Simulation summary

- ideal β-cristobalite GeO₂: revPBE theoretical Eg 2.9 eV; vs lab value: GeO2 (rutile, P42/mnm): band gap 4.68 eV
- Y₂TaNbO₈ [C2, monoclinic], uniaxial strain ∥ [001]: +1.5%, transverse dimensions constant: HSE06 theoretical Eg 5.2 eV
- MgZnO₂ [Cm, monoclinic]: HSE06@PBE theoretical Eg 3.7 eV; vs lab value: MgZnO2 (alloy, P63mc): band gap 4.5 eV (film)
- AlWMo [Imm2], at 8 GPa: SCAN theoretical Eg 0.0 eV
- Ga₅AlP₆ [Cm, monoclinic], biaxially strained by +2% in the (001) plane: GW (G0W0 from PBE) theoretical Eg 2.0 eV
- BiAsSe₂Te [R3m, rhombohedral]: GW (G0W0 from PBEsol) theoretical Eg 0.6 eV
- La₂PtO₄ [I4/mmm, tetragonal]: WC theoretical Eg 0.0 eV
- BC8 C, biaxially strained by +1.2% in the (110) plane: SCC-DFTB (tight binding) theoretical Eg 4.1 eV; vs lab value: unstrained C (diamond, Fd-3m): band gap 5.4 eV (0 K)